1. tetragonal TaAgCo2 in P4/mmm: PET-OMat-S (machine-learned potential) bulk modulus B_0 162 GPa
2. ZnCd3At8 in P-3m1: r²SCAN+D3(BJ) harmonic average of the effective mass of holes over crystal directions 0.542 m₀, highest zone-center phonon frequency of the computed cell 127.8 cm-1, formation energy referenced to the P-3m1 phases of CdAt2 and ZnAt2 5.158 meV/atom
3. tetragonal dilithium peroxide in P42/mnm: RS-DDH computed energy gap 7.63 eV [lab value: LiO (P63/mmc): optical gap 3.0 eV (powder, 295 K, UV/Vis diffuse reflectance)]
4. Ca2AuN in R-3m: DFT (PBEsol) C33 110.2 GPa, C44 32.45 GPa, Poisson's ratio (Voigt–Reuss–Hill average) 0.278, longitudinal sound velocity v_l (polycrystalline) 4.113 km/s, polycrystalline shear wave velocity 2.280 km/s, Debye temperature from elastic constants 280.7 K
5. Rh2ZnSi2 in P4/mbm: DFT (PBEsol) mean atomic volume 13.5 Å3/atom
6. rutile niobium(IV) oxide, at 2.5 GPa: DFT (r2SCAN) (remark: without LO-TO splitting) highest-frequency Γ mode without LO–TO splitting 674 cm-1
7. trigonal In3AlP2Sb2 in P3m1: HISS (remark: without LO-TO splitting) highest-frequency Γ mode without LO–TO splitting 430 cm-1
8. orthorhombic Zn7S3Te4 in Imm2: MACE-MPA-0 (machine-learned potential) mean atomic volume 25.5 Å3/atom